Computed values

According to AM05, MnCrP8 (C2) has a calculated band gap of 0.00 eV.
At the LAK level, tetragonal Y-Pd-In-Pb compound Y2PdInPb4 (P4/mmm, #123) shows a calculated band gap of 0.00 eV.
According to GGA-PBEsol, antiperovskite ZnCNi3 (with the lattice vectors of MgCNi3) has a calculated band gap of 0.00 eV.
According to GGA-PBEsol, hexagonal vanadium rhenium sulfide (V3ReS8) (P-6m2, #187) (0.5 GPa) has a calculated band gap of 0.00 eV.
At the LDA (VWN) level, orthorhombic Ru-Ir-Ni-Cu compound RuIrNiCu (Pmm2, #25) shows a calculated band gap of 0.00 eV.
According to GGA-PBE, MgAs2O6 (P42/mnm) has a calculated band gap of 0.74 eV.
According to HSE06@PBE, rhombohedral tin zinc sulfide (SnZnS2) (R3m, #160) has a calculated band gap of 1.49 eV.
At the r²SCAN level, hcp Ru (+0.75% (0001) biaxial strain) shows a calculated band gap of 0.00 eV. As measured, unstrained Ru (hexagonal, P63/mmc) has a band gap of 0 eV (a metal, no gap).
At the GGA-PBE level, GaAl2P3 (Cmcm) shows a calculated band gap of 0.00 eV.
According to optB88-vdW, hexagonal Y2VN2O2 (P-6m2, #187) (2.5 GPa) has a calculated band gap of 0.00 eV.
At the DFT-LDA level, hexagonal BiTeCl (P63mc, #186) (+1.6% equibiaxial strain in (0001), other strain components zero) shows a calculated band gap of 1.02 eV. In experiments on unstrained BiTeCl (polar hexagonal layered, P63mc), the band gap is 0.7 eV (optical spectroscopy).
According to WC, L21 Rh2CuSn (+3.6% equibiaxial strain in (001), other strain components zero) has a calculated band gap of 0.00 eV.
According to HSE06@PBE, monoclinic MoSeTe (Pm, #6) (+1.6% equibiaxial strain in (001), other strain components zero) has a calculated band gap of 1.02 eV.
According to GGA-PBE, c-HfO2 has a calculated band gap of 3.93 eV. When HfO2 (phase not stated) is measured, the band gap is 5.5 eV.
According to HSE06@PBE, triclinic Hf2SnSiO8 (P-1, #2) (+1% equibiaxial strain in (010), other strain components zero) has a calculated band gap of 4.67 eV.
At the GLLB-SC level, orthorhombic GeSiO4 (C2221, #20) (with the lattice vectors of SnSiO4) shows a calculated band gap of 7.31 eV.